crystal; space group; case; lab value; theory; remark; result
eta-MgZn2; P63/mmc; Sc substituting for Mg, 1 in 12; -; PET-MAD-S 1.6 (machine-learned potential); -; substitution energy E_sub -1.0 eV
In3NPAs; P3m1; (11-20) surface, 6.0 Å film; -; GGA-PBEsol; -; E_vac − E_CBM 4.5 eV
PbGe3; P3m1; -; -; GGA-PBEsol; -; computed band gap 0.0 eV
Zr4O4Te3S; R3; -; -; MACE-MPA-0 (machine-learned potential); -; "Hill shear modulus 32.18 GPa; aggregate Young's modulus Y (VRH) 88.65 GPa; Γ-point frequency of the computational cell's topmost phonon branch 447.5 cm-1; mixing energy relative to ZrOS and ZrOTe in the P213 structure 23.47 meV atom⁻¹; Poisson's ratio (Voigt–Reuss–Hill average) 0.377; longitudinal sound velocity vl (polycrystalline) 4.931 km s⁻¹"
beta-gallium oxide(100); C2/m; 12.1 Å thick layer; electron affinity = 4 eV (single crystal, (100) face, photoemission spectroscopy); r²SCAN; -; E_vac − E_CBM 4.8 eV
germanium nitride; I-43d; oxygen incorporated on the nitrogen sublattice (O_{N}), 1 out of 16; -; PBE+D3(BJ); -; substitution energy E_sub -0.5 eV
WMoS3Se; Cm; sheet, 2 layers; -; vdW-DF-cx; -; computed band gap 1.1 eV
ZrHf2Se6; C2/m; -; -; LDA; doubtful: the gap is so narrow that the bands may be crossed or inverted; computed band gap 0.0 eV
HfGeSi2O8; C2; neutral vacant silicon site (Va_{Si}) (site 1 of 2), calculated in a cell of 24 atoms; -; BLYP; -; "computed largest spacing between adjacent energy levels near the Fermi level 2.580 eV; computed HOMO-LUMO energy gap ΔEHL 0.600 eV"
B2AlP2As(11-20); P3m1; 7.0 Å thick layer; -; GGA-PBE; -; valence band maximum below the vacuum level 5.4 eV
NiTiSi2(100); Pmn2_1; 5.7 Å thick layer; -; r2SCAN+rVV10; -; work function φ 4.5 eV
Ni4Pd2Fe(100); C2/m; 4.2 Å thick layer; -; r²SCAN; -; "density of electronic states g(E) within roughly 0.2 eV on either side of the Fermi level 0.942 states/eV per atom; degree of spin polarisation around EF -68.20 %; maximum site-projected spin moment 3.226 μ_B"
Ga3ScO6; R3; -; -; MACE-MPA-0 (machine-learned potential); -; bulk modulus B 141 GPa
Ir2Pb2O7; Fd-3m; neutral Ir interstitial, 44-atom cell, from the pure elements; -; MACE-MPA-0 (machine-learned potential); -; formation energy 4.0 eV
ordered W0.5Mo0.5Se2; Pmmn; -; W0.5Mo0.5Se2 (alloy, P63/mmc): smallest direct gap = 1.6 eV (80 K, reflectance); HSEsol; -; computed direct gap Eg,dir 1.595 eV
HgCdSSe; P3m1; neutral vacant cadmium site (Va_{Cd}), vs. pure elements, 36 atoms/cell; -; PET-OMat-S (machine-learned potential); -; formation energy 3.0 eV